First-principles data

PBE0@PBE predicts that the (010) AgAlSSe surface [Cc] (film thickness 4.2 Å) has a calculated bandgap energy of 4.5 eV.
HSE06@PBE predicts that the (001) rock-salt zinc(II) oxide surface [Fm$\bar{3}$m] (film thickness 10.7 Å) has a calculated bandgap energy of 2.5 eV. In experiments on bulk ZnO (hexagonal, P63mc), the band gap is 3.3 eV.
HSE06@PBE predicts that Bi$_{3}$SbSe$_{2}$STe$_{3}$ [Cm] has a calculated bandgap energy of 0.7 eV.
PBE predicts that the (10$\bar{1}$0) alpha-lithium nitride surface (film thickness 9.4 Å) has a calculated bandgap energy of 0.9 eV. In experiments on bulk Li3N (P6/mmm), the band gap is 2.2 eV (300 K).
PBE predicts that zinc-blende Si$_{0.5}$Ge$_{0.5}$ [F$\bar{4}$3m] has a calculated bandgap energy of 0.6 eV. In the lab, Si0.5Ge0.5 (alloy, amorphous) shows an optical gap of 1.45 eV (film, hydrogenated a-Si,Ge:H, about 50 at.% Ge, glow discharge, Tauc plot).
HSE06 predicts that 2H-WS2 [P63/mmc] has a calculated bandgap energy of 1.6 eV. Experiment gives WS2 (P63/mmc) a band gap of 1.3 eV (single crystal, p-type).
PBEsol gives the (11$\bar{2}$0) rhombohedral perovskite BiAlO$_{3}$ surface (film thickness 5.4 Å) a calculated bandgap energy of 2.3 eV.
r²SCAN gives the (001) rock-salt aluminum nitride surface (film thickness 6.1 Å) a calculated bandgap energy of 3.7 eV. Experiment gives bulk AlN (wurtzite, P63mc) a band gap of 6.2 eV (300 K, direct).
PBEsol+D3 predicts that LaAsTe [Pnma] (remark: doubtful: the gap is so narrow that the bands may be crossed or inverted) has a calculated bandgap energy of 0.0 eV.
HSE06@PBE predicts that the (100) ordered ZnSe$_{0.5}$Te$_{0.5}$ surface [Pmn2$_{1}$] (film thickness 4.1 Å) has a calculated bandgap energy of 3.6 eV. Experiment gives bulk ZnSe0.5Te0.5 (alloy, F-43m) a band gap of 2.3 eV.
HSE06@PBE predicts that the (001) surface of LuNbO4 [P2/c] (5.2 Å film) has a calculated bandgap energy of 6.0 eV.
HSE06@PBE predicts that the (11$\bar{2}$0) ordered In$_{0.5}$Al$_{0.5}$Sb surface [R3m] (film thickness 9.0 Å) has a calculated bandgap energy of 1.3 eV.
HSE03 predicts that an ultrathin sheet of Al$_{4}$InGaSe$_{6}$ has a calculated bandgap energy of 2.6 eV.
r²SCAN predicts that H5AsP2O10 [P-1] has a calculated bandgap energy of 5.1 eV.
PW91 predicts that the (111) fcc platinum surface (film thickness 11.5 Å) has a calculated bandgap energy of 0.0 eV. When bulk Pt (Fm-3m) is measured, the band gap is 0 eV (a metal, no gap).
r²SCAN predicts that the (100) Ca$_{2}$Au$_{2}$Pb surface [P4/mbm] (film thickness 11.9 Å) has a calculated bandgap energy of 0.0 eV.
HSE06@PBE gives the (010) surface of GaAl2P3 [Imm2] (17.4 Å film) a calculated bandgap energy of 1.8 eV.
PBEsol predicts that Rb$_{2}$Mg$_{2}$Br$_{3}$I$_{3}$ [P$\bar{6}$m2] has a calculated bandgap energy of 3.2 eV.
PBE+D3(BJ) predicts that BeHg$_{2}$Zn [P2$_{1}$] has a calculated bandgap energy of 0.0 eV.
HSE06@PBE gives the (110) antifluorite disodium sulfide surface [Fm$\bar{3}$m] (film thickness 11.6 Å) a calculated bandgap energy of 3.1 eV.
LDA gives the (11$\bar{2}$0) surface of molybdenum phosphide (MoP) [P$\bar{6}$m2] (film thickness 4.8 Å) a calculated bandgap energy of 0.0 eV. Experimentally, bulk MoP (P-6m2) has a band gap of 0 eV (a metal, no gap).
HSE06@PBE predicts that HfSnGe$_{4}$Si$_{2}$O$_{16}$ [Cm] has a calculated bandgap energy of 4.0 eV.
HSE06@PBE gives the (100) monoclinic gallia surface (film thickness 6.1 Å) a calculated bandgap energy of 3.7 eV. In experiments on bulk Ga2O3 (β, C2/m), the optical gap is 4.7 eV (single crystal, (100) face, UV transmission).
PBEsol gives the (001) ordered NiGe$_{0.5}$Si$_{0.5}$ surface [P2$_{1}$] (film thickness 9.2 Å) a calculated bandgap energy of 0.0 eV.